DFT results

Task: estimate the HSE06 result for SrAg4Sb2 in R-3m (+2% uniaxial strain along [11-20]).
Answer: calculated energy gap 0.00 eV

Q: What does HSE06 give for Ca2SiO4 in Fddd?
A: The calculated energy gap is 6.00 eV.

Q: What does LDA give for Cs2Na2Mg4SbAs3 in I4mm (-3.6% biaxial strain in the (001) plane, other dimensions held)?
A: The calculated energy gap is 0.71 eV.

Task: estimate the LDA result for Mg4GeSe5 in I4/m (+1.5% biaxial strain in the (001) plane).
Answer: calculated energy gap 0.83 eV

Q: What does r2SCAN give for Ga3PAsSb in Cm (remark: doubtful: the gap is so narrow that the bands may be crossed or inverted)?
A: The calculated energy gap is 0.08 eV.

Q: What does PBE0 give for Sb4Al4P3As5 in Cm?
A: The calculated energy gap is 0.99 eV.

Task: estimate the HSE06 result for Y2W2Se9 in P-1.
Answer: calculated energy gap 0.63 eV

Task: estimate the r2SCAN result for A15 V3Si in Pm-3n (+0.8% uniaxial strain along [111]).
Answer: calculated energy gap 0.00 eV
Experiment gives unstrained V3Si (Pm-3n) a band gap of 0 eV (a metal, no gap).

Q: What does PBEsol+DMFT give for V2ZrN in Cmmm?
A: The calculated energy gap is 0.00 eV.

Task: estimate the HSEsol result for Mo2N in Pmmn.
Answer: calculated energy gap 0.00 eV
Measurements on Mo2N (phase not stated) find a band gap of 0 eV (a metal, no gap).

Task: estimate the GW (G0W0 from r2SCAN) result for BiAsO4 in Pbcn.
Answer: calculated energy gap 4.45 eV

Q: What does HSEsol give for alpha-VIr in Cmmm (-1.5% uniaxial strain along [100])?
A: The calculated energy gap is 0.00 eV.

Q: What does HSE06 give for Ca2SrSn2O7 in I4/mmm?
A: The calculated energy gap is 3.93 eV.

Task: estimate the SCAN0 result for 3R-LaCuO2 (+3% uniaxial strain along [11-20], other dimensions held).
Answer: calculated energy gap 4.72 eV

Q: What does r2SCAN give for L12 TaIr3 (at 8 GPa)?
A: The calculated energy gap is 0.00 eV.

Q: What does N12-SX give for CsRb2TeF in P4/mmm?
A: The calculated energy gap is 2.92 eV.